{"formula": "Hf₃Pt₄Ge₄", "sg": "Immm, No. 71", "xc": "rSCAN", "density of states within about 0.4 eV of the Fermi level [states/eV per atom]": 0.284}
{"formula": "Hf₂TaMoGe₂", "sg": "Pmc2₁, No. 26", "xc": "r²SCAN", "density of states within about 0.4 eV of the Fermi level [states/eV per atom]": 0.260}
{"formula": "MgMnRh₂", "sg": "Fm-3m, No. 225", "xc": "r²SCAN", "remark": "not the ground state", "elastic Debye temperature [K]": 394.8}
{"formula": "MnPdP", "sg": "P-62m, No. 189", "case": "two-up, one-down spin sequence", "xc": "LDA", "density of states within about 0.2 eV of the Fermi level [states/eV per atom]": 0.741, "spin polarisation near the Fermi level [%]": -5.25, "largest spin moment on one atom [μB]": 2.598, "energy relative to the parallel start [meV per Mn atom]": 67.56}
{"formula": "Mg₂HgO₃", "sg": "P2/m, No. 10", "xc": "r²SCAN", "formation energy [eV/atom]": -1.9}
{"formula": "pyrite-type GeN₂", "observed": "a = 4.67 Å", "xc": "r²SCAN", "lattice constant a [Å]": 4.683, "density [g/cm³]": 6.509, "mean distance to the nearest neighbour [Å]": 1.641, "shortest distance from N to its first shell of neighbours [Å]": 1.456, "longest distance from N to its first shell of neighbours [Å]": 1.456}
{"formula": "MnScSb2", "sg": "P-3m1", "xc": "PBEsol", "longitudinal speed of sound in a polycrystal [km/s]": 4.389, "transverse speed of sound in a polycrystal [km/s]": 2.498, "elastic Debye temperature [K]": 296.8}
{"formula": "Cs2LiNF6", "sg": "Fm-3m", "case": "at 3 GPa", "xc": "r²SCAN", "lowest optical phonon at the zone centre (negative if imaginary) [cm⁻¹]": -358.4}
{"formula": "Pb₂Zn₅S₅Se₂", "sg": "R3m, No. 160", "xc": "PET-OMat-S (machine-learned potential)", "volume [Å³/atom]": 25}
{"formula": "ZrTiO4", "sg": "Pmmm", "case": "+2.4% uniaxial strain along [010], other dimensions held", "xc": "PBEsol", "hole mass (harmonic mean over directions) [m_e]": 2.492, "energy relative to the unstrained cell [meV/atom]": 8.157, "uniaxial stress, positive in tension [GPa]": 9.551}
{"formula": "Mn₂Co₃Ga", "sg": "P-3m1, No. 164", "xc": "MACE-MPA-0 (machine-learned potential)", "remark": "without LO-TO splitting", "highest zone-center phonon [cm-1]": 250}
{"formula": "Zn₂HgTe₃", "sg": "P1, No. 1", "xc": "EV93", "electron effective mass [m_e]": 0.07}